Computed values

| Formula | Space group | Case | Method | Remark | Result | measured |
|---|---|---|---|---|---|---|
| LiPN2 | I-42d | (110) surface, 8.1 Å film | PBE | - | electron affinity 3.19 eV | - |
| trigonal ordered MoSe1.5Te0.5 | P3m1 | neutral Mo vacancy defect (next to 3 Se and 3 Te), 24-atom cell | HSE06 | doubtful: the k-points may have missed a band edge, or a crossing of bands | calculated gap between filled and empty levels 0.000 eV | - |
| Cl2O2TiZn | - | Cl-site S (next to 2 Ti) in a sheet, 1 in 8 | PBE | - | lattice constant a 3.376 Å; lattice constant b 3.740 Å; height between the outermost atoms 5.457 Å; mean distance from the doped site to its 2 nearest neighbours 2.484 Å; change in area per atom 0.315 % | - |
| cubic ordered Si0.125Ge0.875 | P-43m | - | PBEsol | - | shear modulus (Hill average) 50.74 GPa; Young's modulus (Hill average) 123.0 GPa; energy of mixing from Si and Ge in the Fd-3m structure 6.047 meV/atom; Poisson's ratio (Hill average) 0.211; Vickers hardness (empirical estimate) 7.662 GPa; longitudinal speed of sound in a polycrystal 5.284 km/s | - |
| α-germanium telluride | - | Ge-site Au, under -1.6% of biaxial strain in the (0001) plane, 12.5% Au | PBEsol | - | lattice constant a 4.096 Å; lattice constant c 10.33 Å; mean distance from the doped site to its 6 nearest neighbours 2.913 Å; change in volume per atom -2.315 % | - |
| monoclinic lithium cobalt fluoride LiCoF4(010) surface | P2_1/c | 9.6 Å film | PBE | not the ground state | surface energy 0.31 J/m2 | - |
| orthorhombic Ta-W compound TaW2(100) surface | Fmmm | 4.8 Å film | PET-OMAD-S (machine-learned potential) | - | surface energy 3.75 J/m2 | - |
| rhombohedral PbSe2SnTe | R3m | - | LDA | doubtful: it includes the strain energy of another functional's geometry | formation energy -0.25 eV/atom | - |
| Ti2CN | Pmmn | (001) surface, 18.1 Å film | PBEsol | - | surface energy 4.04 J/m2 | - |
| rhombohedral Y-Co-Ag-Bi compound Y2CoAgBi2(11-20) surface | R3m | 4.6 Å film | PBEsol | - | surface energy 1.01 J/m2 | - |
| B31 nickel monosilicide(001) surface | - | 5.6 Å film | LDA | - | density of states within about 0.2 eV of the Fermi level 0.616 states/eV per atom | - |
| 1T-tin diselenide | P-3m1 | freestanding sheet, 3 layers | PBE+D3(BJ) | - | mean distance to the nearest neighbour 2.729 Å; height between the outermost atoms 15.23 Å; mean spacing of the layers 6.021 Å | - |
| trigonal ordered Si0.0625Ge0.9375 | P3m1 | neutral Ge vacancy defect (site 9 of 15), 48-atom cell | LDA | - | calculated gap between filled and empty levels 0.000 eV | - |
| Pt6GeSn | P4/mmm | - | PBE | - | density of states within about 0.4 eV of the Fermi level 0.390 states/eV per atom | - |
| rock-salt TiC | Fm-3m | - | PET-OMat-S (machine-learned potential) | - | volume 10.2 Å³/atom | volume = 10.13 Å³/atom (diffraction) |
| rhombohedral B2CS(11-20) surface | R3m | 8.7 Å film | PBEsol | - | mean distance to the nearest neighbour 1.641 Å; distance between the film's outermost nuclei 7.745 Å; shortest distance between two atoms 1.460 Å | - |